formula  symmetry  system  functional  result  measured
ordered Hg0.5Zn0.5S  Pna2_1, No. 33  +1% biaxial strain in the (001) plane  Stillinger-Weber (force field)  wavenumber of the lowest-lying optical phonon at the Brillouin zone centre (negative if imaginary) 55.62 cm⁻¹  -
hexagonal-diamond Ge  P63/mmc  +1% uniaxial strain along [1-100]  GGA-PBEsol  strain energy per atom 0.885 meV per atom; axial stress under uniaxial loading (tensile positive) 1.184 GPa  -
LiTaPtHg  F-43m, No. 216  -  PET-OMat-S (machine-learned potential)  bulk modulus B 154 GPa  -
DyZr2N3  P-3m1, No. 164  -  GGA-PBEsol  formation energy per atom -1.9 eV atom⁻¹  -
ordered BeTe0.75Se0.25  Amm2, No. 38  +3% biaxial strain in the (010) plane  GFN1-xTB (tight binding)  strain energy per atom 18.45 meV per atom; mean in-plane stress σ∥ (positive = tensile) 4.421 GPa  -
SrAg2Se2  P-3m1, No. 164  -  HSE  bulk modulus B 50 GPa  -
AgAuIn2  P4/mmm, No. 123  at 10 GPa  HSE  mean density of states in a window of roughly ±0.2 eV centred on EF 0.232 states/eV per atom  -
LaGdY2Bi2  C2/m, No. 12  -  r²SCAN  magnetization M 1.5 μ_B/atom  -
PdNiIn2  P4/mmm, No. 123  -  r²SCAN  lattice parameter along the a axis 3.162 Å; length of lattice vector c 6.511 Å; crystallographic density Dx 10.07 g/cm^3; mean NN distance 2.739 Å  -
Rb2InBiBr5Cl  P1  -  HSE  average nearest-neighbor distance for bromine atoms 2.875 Å  -
YZn3  Pm-3m, No. 221  -  HSE  volume per atom 20 Å3/atom  YZn3 (Pnma): volume = 18.62 Å³/atom (diffraction)
Hg5Cu  P4/mmm, No. 123  -  MS-PBEl  mean density of states in a window of roughly ±0.2 eV centred on EF 0.328 states/eV per atom  -